DFT results

With DFT (PBEsol), we obtain for NiGaSe2 (space group P-4m2) an average DOS within approximately ±0.2 eV of the Fermi level of 0.643 states/eV per atom, an average v_F of 3.095 10⁵ m/s, a Voigt–Reuss–Hill shear modulus of 23.90 GPa, a polycrystalline Young's modulus (Hill) of 64.86 GPa, an elastic stiffness constant C11 of 99.34 GPa and an elastic stiffness constant C12 of 55.21 GPa.

With HSE06 hybrid DFT, we obtain for Nb2P3 (space group C2/m, no. 12) an atomic volume of 17.2 Å3/atom.

Calculations on Ta2Nb2SiC2 (space group R3m, no. 160) (R3m order with 29% unlike pairs) with r2SCAN meta-GGA yield an atomic volume of 14.0 Å3/atom.

Calculations on Ni3Pt4Cu (space group P4/mmm, no. 123) (+3% uniaxial strain along [001], other dimensions held) with DFT (PBEsol) yield an E_strained − E_unstrained of 10.08 meV per atom and a tension-positive uniaxial stress of 8.179 GPa.

Calculations on InPd6Te (space group P4/mmm, no. 123) with PET-OMat-S (machine-learned potential) yield a Voigt–Reuss–Hill shear modulus of 33.68 GPa, a polycrystalline Young's modulus (Hill) of 93.42 GPa, an elastic stiffness constant C11 of 168.1 GPa, an elastic stiffness constant C12 of 124.5 GPa, an elastic stiffness constant C13 of 121.3 GPa and an elastic stiffness constant C33 of 168.2 GPa.

Calculations on C16H8Br2As2O2 (space group P21/c, no. 14) with r2SCAN+rVV10 (remark: doubtful: the cells may differ in a second way, such as a distortion that only some of them made, so their differences needn't come from the stated change) yield a formation energy per atom of -0.03 eV atom⁻¹.

As measured, C5H3I2N (Fmm2) at ambient pressure has a volume of 16.30 Å³/atom (148 K, diffraction). Calculations on C5H3I2N (space group Fmm2, no. 42) (at 2 GPa) with HSE06+D3 yield an atomic volume of 14.6 Å3/atom.

With AK13, we obtain for Ag2CoSnS4 (space group I-4, no. 82) (+0.5% biaxial strain in the (001) plane) a maximum site-projected spin moment of 2.420 Bohr magnetons.

With r2SCAN meta-GGA, we obtain for ZrSnSi2O8 (space group I-4, no. 82) (-1.5% biaxial strain in the (001) plane) a computed E_gap of 3.88 eV.

Calculations on MgSbF5 (space group Immm, no. 71) with DFT (PBEsol) (remark: doubtful) yield a mean NN distance of 1.995 Å.

With HLE17, we obtain for Sb3As5O14 (space group P-1, no. 2) a computed E_gap of 2.72 eV.

With rigid-ion Morse (force field), we obtain for tetragonal perovskite strontium tin oxide (-1.2% uniaxial strain along [110]) an E_strained − E_unstrained of 1.401 meV per atom and a tension-positive uniaxial stress of -2.828 GPa.